Sr3TaAs3O (Pnma): theory against experiment

### Volume
| source | value | notes |
|---|---|---|
| r2SCAN+rVV10 | 27.61 Å³/atom | calculated |
| DFT-r2SCAN | 28.02 Å³/atom | calculated |
| DFT-HSE06 | 28.04 Å³/atom | calculated |
| experiment | 27.70 Å³/atom | 293 K, diffraction |